DFT results

At the DFT (PBEsol) level, a substitutional Au impurity at the Cu site in NbCo₂Cu in Fm3̄m (1/8 substitution) shows a density of states within about 0.4 eV of the Fermi level of 0.628 states/eV per atom. According to DFT (r2SCAN), the (010) surface of Ba2HfOS3 in Immm (5.0 Å film) has an ionization energy of 4.84 eV. At the DFT (r2SCAN) level, La substituting for Sc in Sc2TiRh5B2 in P4/mbm (1 in 8) shows a density of states within about 0.4 eV of the Fermi level of 0.308 states/eV per atom. At the hybrid DFT (HSE06) level, the (110) surface of Mg4Pd5Cu in P4/mmm (8.9 Å film) shows a work function of 4.07 eV. At the DFT-LDA level, the Zr₂PdH₂ (100) surface in I4/mmm (9.5 Å slab) shows a density of states within about 0.2 eV of the Fermi level of 0.722 states/eV per atom. According to DFT (r2SCAN), the SrZnSn₂ (010) surface in P2₁/m (9.0 Å slab) has a mean distance to the nearest neighbour of 2.861 Å, a distance between the film's outermost nuclei of 7.503 Å and a shortest distance between two atoms of 2.641 Å. At the hybrid DFT (HSE06) level, a substitutional Bi impurity at the Nb site (site 1 of 2) in HfTaNb₄N₆ in P6̄m2 (with 25% bismuth) shows a density of states within about 0.4 eV of the Fermi level of 0.222 states/eV per atom. At the DFT (PBEsol) level, the (001) surface of TiV in P4/nmm (6.4 Å film) shows a calculated band gap of 0.00 eV. At the DFT (r2SCAN) level, Mn₄FeRh₇Si₄ in P4̄3m (remark: doubtful: it includes the strain energy of another functional's geometry) shows an energy of formation of -0.68 eV/atom. According to r²SCAN+D3(BJ)-ATM, the (10-11) surface of YScO3 in R-3 (9.1 Å film) has a calculated smallest direct gap of 3.594 eV. At the MS0 level, Mg₃Ga in P6̄m2 (remark: doubtful) shows a density of states within about 0.4 eV of the Fermi level of 0.402 states/eV per atom. At the DFT (r2SCAN) level, a neutral Pt monovacancy (5-fold site) in Ba₂Pt₃AuGa₄ in P4̄m2 (30-atom simulation cell) shows a mean outward shift of the defect site's first shell of neighbours of 0.346 Å and a largest shift of a host atom of 0.361 Å. At the SG4 level, Ag₄Zn₈Ga in Pmm2 (remark: doubtful: it includes the strain energy of another functional's geometry) shows an energy of formation of -0.01 eV/atom. At the hybrid DFT (HSE06) level, the CoAu₂AgIn (112̄0) surface in P3m1 (4.3 Å slab) shows a density of states within about 0.2 eV of the Fermi level of 0.293 states/eV per atom, a spin polarisation near the Fermi level of -17.33 % and a largest spin moment on one atom of 1.990 μB. At the DFT (PBEsol) level, TaW₂Al in Immm shows a bulk modulus of 231 GPa. According to rVV10, a substitutional Sb impurity at the Ge site (site 3 of 3) in Sn₃Ge₃Se₂Te₄ in P1 (1/6 substitution) has a calculated widest gap near the Fermi level of 0.328 eV and a calculated gap between filled and empty levels of 0.000 eV. At the SOGGA level, NpAl4 in Imma (remark: not the ground state; doubtful: it includes the strain energy of another functional's geometry) shows an energy of formation of 0.03 eV/atom. At the DFT (r2SCAN) level, a substitutional P impurity at the C site (site 2 of 4) in Hf₅Ti₂C₇ in P1̄ (1/14 substitution) shows a lattice constant a of 3.259 Å, a lattice constant b of 7.295 Å, a lattice constant c of 7.984 Å, a mean distance from the doped site to its 6 nearest neighbours of 2.444 Å and a change in volume per atom of 3.262 %. At the r²SCAN+D3(BJ) level, ordered BiSbS₁.₅Te₁.₅ in Pm shows a volume of 30.1 Å³/atom. At the DFT (r2SCAN) level, a substitutional Cl impurity at the Se site (next to 1 Sn and 2 W) in a sheet of W₂SnS₄Se₂ (with 16.7% chlorine) shows a height between the outermost atoms of 3.492 Å and a change in area per atom of 1.567 %. According to DFT (PBEsol), the Ba₂IrO₄ (100) surface in I4/mmm (6.0 Å slab) has a surface energy of 0.95 J/m2. At the r²SCAN+D4 level, Ga₃AlN₃P in P3m1 shows a density of states within about 0.4 eV of the Fermi level of 0.044 states/eV per atom. As measured, undoped LiNb3O8 (P21/c) has a band gap of 3.71 eV (powder, diffuse reflectance). At the DFT (r2SCAN) level, a substitutional Cd impurity at the Li site in LiNb₃O₈ (lithium triniobate) in P2₁/m (1/4 substitution) shows a calculated widest gap near the Fermi level of 3.061 eV and a calculated gap between filled and empty levels of 0.000 eV. According to HSE03, the ScZrSnC (112̄0) surface in P6̄m2 (8.3 Å slab) (remark: doubtful: it includes the strain energy of another functional's geometry) has a surface energy of 1.89 J/m2. According to PET-OMat-S (machine-learned potential), a neutral Al monovacancy (next to 6 Al, 2 Au and 2 Pd) in PdAu₂Al₆ in C2/m (45-atom supercell, referenced to the pure elements) has a defect formation energy of 1.73 eV. At the hybrid DFT (HSE06) level, the Ti₃Cu₂ (110) surface in I4/mmm (6.5 Å slab) shows a calculated band gap of 0.00 eV. At the DFT (r2SCAN) level, a neutral As monovacancy (site 1 of 2) in Ga₄N₃As in Pm (32-atom supercell, referenced to the pure elements) shows a defect formation energy of 0.11 eV. At the DFT (r2SCAN) level, a substitutional La impurity at the Hf site in ordered Hf₀.₅Ti₀.₅F₃ in Fm3̄m (1/4 substitution) (remark: doubtful: the run may have ended in a false, metastable or unconverged electronic or spin state) shows a density of states within about 0.4 eV of the Fermi level of 0.251 states/eV per atom. At the DFT (r2SCAN) level, Ba₂Zn₂Al in C2/m shows a density of states within about 0.2 eV of the Fermi level of 0.764 states/eV per atom. At the SevenNet-0+D3(BJ) (machine-learned potential) level, Na₆P₂SbSe₇ in Cm (middle pair) shows an interaction energy of the pair (negative for attraction) of 0.073 eV. At the DFT (r2SCAN) level, the NiSn₂ (010) surface in Pnma (8.0 Å slab) shows a mean distance to the nearest neighbour of 2.539 Å, a distance between the film's outermost nuclei of 6.537 Å and a shortest distance between two atoms of 2.501 Å. Experiment gives HgTe (F-43m) a band gap of 0.0 eV (300 K). According to hybrid DFT (HSE06), cinnabar-type mercury telluride has a calculated widest gap near the Fermi level of 1.360 eV and a calculated gap between filled and empty levels of 1.360 eV.